crystal  symmetry  system  theory  result  experiment
K3SbO  #1  H interstitial defect  r2SCAN, against HSE06's band edges  donor depth below E_c 0.95 eV; acceptor ionisation energy (E_A − E_V) 0.64 eV; deepest defect level measured from the nearest band edge 0.64 eV; formation energy of interstitial H⁺ with the Fermi level at the valence band maximum 0.29 eV  -
FeHfTe  F-43m  -  DFT-r2SCAN  compression modulus 155 GPa  -
LaNbO4  #141  -  DFT-r2SCAN  compression modulus 115 GPa  LaNbO4 (C2/c): bulk modulus 111 GPa (high-pressure study to 3.3 GPa)
SrThB4C2  #166  (0001) facet  DFT-r2SCAN  work function 2.5 eV  -
Be4Sb2Te3  #141  -  r2SCAN+rVV10  ρ 5.18 g/cm3; decomposition energy (negative if stable) 25 meV/atom; cohesion energy 3.47 eV per atom  -
YHf5Zr10O29F  #1  -  DFT-r2SCAN  compression modulus 155 GPa  -
Ru7RhGe12  P21212  (011) surface  RPBE  adsorption energy of atomic hydrogen at the GGA-RPBE level -0.20 eV; RPBE adsorption energy of H relative to that of S 0.68 eV  -
RaSn12Te13  R-3  -  DFT-HSE06  calculated energy band gap 0.6 eV  -
ordered Cs0.5K0.5Se  #26  -  r2SCAN+rVV10  volume 34 A^3/atom  -
ZrAl2  Fd-3m  (110) surface  DFT-r2SCAN  work function 4.2 eV  -
ordered Hf14.5Ti0.5O16N9  #8  -  DFT-HSE06  calculated band gap with SOC 1.22 eV  -
L21 Co2MnAl  -  -  DFT-r2SCAN  E_f -0.4 eV per atom  Co2MnAl (alloy, Pm-3m): formation enthalpy -110.4 kJ/mol, or -0.2861 eV/atom (298 K, high-temperature direct synthesis calorimetry)